[DFT (PBEsol)] PdPt5 (P-6m2, No. 187): density of states within about 0.2 eV of the Fermi level = 1.926 states/eV per atom
[PET-OMat-S (machine-learned potential)] V2MnCoAs2 (R3m, No. 160), -4.5% (11-20) biaxial strain: volume = 13.4 Å³/atom
[r2SCAN+rVV10] Ru2SiO (P-6m2, No. 187): density of states within about 0.2 eV of the Fermi level = 0.868 states/eV per atom
[DFT (PBEsol)] TaWS2Se2, sheet (remark: doubtful): work function = 5.72 eV
[optB86b-vdW] ScSi2TaO8 (I-4m2, No. 119), under uniaxial strain of +1% in the [001] direction: hole mass (harmonic mean over directions) = 2.507 m_e
[SevenNet-l3i5 (machine-learned potential)] TaMo (Pm-3m), +1% biaxial strain in the (111) plane: lowest optical phonon at the zone centre (negative if imaginary) = 150.9 cm⁻¹
[DFT (r2SCAN)] Au2Cu2InBi (I4mm): calculated band gap = 0.00 eV
[PET-OMat-S (machine-learned potential)] FeCo2PtB4 (Pm): formation energy = -0.23 eV/atom
[DFT (LDA)] zinc thioindate, sheet, +3% uniaxial strain along the shortest lattice vector, other dimensions fixed: mean distance to the nearest neighbour = 2.401 Å, height between the outermost atoms = 9.141 Å, shortest distance from In to its first shell of neighbours = 2.387 Å, longest distance from In to its first shell of neighbours = 2.739 Å
[PET-MAD-S 1.6 (machine-learned potential)] TaNbVN3 (P3m1, No. 156): volume = 10.1 Å³/atom
[revTPSS] TaNbC2 (P-6): density of states within about 0.4 eV of the Fermi level = 0.526 states/eV per atom
[DFT (PBE)] MgCd2ZnTe4 (I-4, No. 82), -1% (001) biaxial strain: volume = 33.7 Å³/atom
[vdW-DF2] PbGe7 (P3m1, No. 156): formation energy = 0.10 eV/atom
[r2SCAN+D3(BJ)] NbPtTe4 (P2/m, No. 10), under 1.5 GPa: longest distance from Te to its first shell of neighbours = 2.792 Å, change in volume = -3.619 %
[DFT (PBEsol)] Ni3CuAl4 (R-3m), +2% biaxial strain in the (0001) plane, other dimensions held: mean distance to the nearest neighbour = 2.475 Å, shortest distance from Cu to its first shell of neighbours = 2.539 Å, longest distance from Cu to its first shell of neighbours = 2.554 Å
[DFT (r2SCAN)] BaLaTi2O6 (Fm-3m, No. 225), at the lattice parameters of BaLaFe2O6: density of states within about 0.2 eV of the Fermi level = 0.254 states/eV per atom
[DFT (PBEsol)] Nb2Se5 (I4/mmm, No. 139): volume = 39.0 Å³/atom
[PET-OMAD-S (machine-learned potential)] KLiTe (P4/nmm, No. 129), +1.5% (001) biaxial strain: energy relative to the unstrained cell = 1.395 meV/atom, mean in-plane stress, positive in tension = 0.500 GPa
[GW (G0W0 from PBE)] GaAl2As3 (P3m1, No. 156), +2.4% (0001) biaxial strain: calculated smallest direct gap = 1.261 eV
[rigid-ion Morse (force field)] CaSrZr2O6 (P4/mmm, No. 123): volume = 14.2 Å³/atom
[PET-OMat-S (machine-learned potential)] fcc zirconium: shear modulus (Hill average) = 27.15 GPa, Young's modulus (Hill average) = 73.46 GPa, elastic constant C11 = 105.7 GPa, elastic constant C12 = 71.87 GPa, elastic constant C44 = 37.25 GPa, Poisson's ratio (Hill average) = 0.353 [observed: Zr (P63/mmc): shear modulus 36.8 GPa; Zr (hcp, P63/mmc): Young's modulus 96 GPa; Zr (α, P63/mmc): Poisson's ratio 0.35]
[rev-vdW-DF2] boron nitride (P-6m2, No. 187): volume = 8.8 Å³/atom [observed: BN (F-43m): volume 5.91 Å³/atom (diffraction)]
[PBE+D3(BJ)] AlB7N7P (Imm2): lattice constant a = 2.619 Å, lattice constant b = 26.14 Å, lattice constant c = 4.788 Å, density = 2.348 g/cm³, mean distance to the nearest neighbour = 1.513 Å
[DFT (LDA)] rock salt chromium(III) nitride (Fm-3m, No. 225) (remark: not the ground state): elastic constant C44 = 78.03 GPa, largest spin moment on one atom = 1.258 μB, Poisson's ratio (Hill average) = 0.343, longitudinal speed of sound in a polycrystal = 8.603 km/s, transverse speed of sound in a polycrystal = 4.208 km/s, elastic Debye temperature = 704.9 K [observed: ordered moment 2.4 μB (for Cr, in the orthorhombic phase below the Néel point, by neutron diffraction); CrN (Fm-3m): Poisson's ratio 0.22 (film)]
[DFT (PBE)] La2YAl3O9 (P-3m1, No. 164): elastic constant C13 = 94.26 GPa, elastic constant C33 = 391.1 GPa, elastic constant C44 = 93.60 GPa, Poisson's ratio (Hill average) = 0.247, longitudinal speed of sound in a polycrystal = 7.614 km/s, transverse speed of sound in a polycrystal = 4.412 km/s
[PBE+D3(BJ)] ordered MoS0.5Se1.5 (P-3m1, No. 164), P-3m1-type order, 5% pairs of dissimilar atoms: energy relative to the P3m1 order = 1.367 meV/atom
[SCAN] Ba2ZrTiO6 (Fm-3m, No. 225): calculated smallest direct gap = 2.735 eV
[TPSS] germanium(IV) selenide (P-3m1, No. 164): calculated band gap = 0.00 eV [observed: GeSe2 (amorphous): optical gap 2.18 eV (298 K, Tauc gap)]
[MACE-MPA-0 (machine-learned potential)] ordered RuGe0.5Si0.5 (P21, No. 4): lowest optical phonon at the zone centre (negative if imaginary) = 122.1 cm⁻¹
[DFT (PBEsol)] Zr3GeO8 (C2/m, No. 12), at the lattice parameters of Sn3GeO8: mean distance to the nearest neighbour = 1.960 Å, mean distance from the Zr site to its 6 nearest neighbours = 2.073 Å
[rSCAN] Ge2Si (P3m1): calculated band gap = 0.74 eV
[DFT (PBE)] α-caustic soda (Cmcm, No. 63): volume = 11.2 Å³/atom [observed: NaOH (P21/m): volume 10.98 Å³/atom (diffraction)]